According to r2SCAN, Sb3AsTe3 in R3m has an E_f of -0.06 eV/atom.

According to PBEsol, La3Si2 in P4/mbm has a net magnetization of 0.00 μB/atom.

According to HSE06, In4GeS4 in Pa-3 has a calculated Eg^dir of 2.02 eV.

According to r2SCAN, Ni3N (nickel nitride) in Pm-3m has a V/N of 12.1 Å3/atom.

At the r2SCAN level, LiMgVO4 in Cmcm shows a D_calc of 3.24 g/cm³, an energy above the convex hull of competing phases of -5 meV atom⁻¹ and a cohesive energy (E_coh) of 5.50 eV/atom.

According to r2SCAN, FeCoB (110) in Ima2 has a surface formation energy of 2.76 J m-2.

According to diffusion Monte Carlo on cohesion (with LDA's fixed nodes, against r2SCAN), CaBe2P2 in P-3m1 has a DMC correction to the cohesive energy of -0.27 eV/atom.

According to r2SCAN+rVV10, InO(OH) in Pmn21 has an E_f of -1.63 eV/atom.

At the r2SCAN level, MgAlON in Pca21 shows a net magnetization of 0.00 μB/atom.

At the r2SCAN level, Sr3CrSe5 in P63/mcm shows a V/N of 25.1 Å3/atom.

At the PBEsol+DMFT at 600 K with a fixed double counting, paramagnetic level, Fe5Ga2Si in C2/m (double counting: fixed, bands: pbesol, kelvin: 600) shows an energy gap from paramagnetic DMFT of 0.0 eV, a long-time μ_loc (DMFT) of 2.18 Bohr magnetons and a maximum root-mean-square z component of the instantaneous local moment in DMFT of 2.53 Bohr magnetons.

As measured, ErNiO3 (P21/c) has a volume of 10.52 Å³/atom (diffraction). According to r2SCAN, perovskite erbium nickelate in Pnma has a V/N of 10.3 Å3/atom.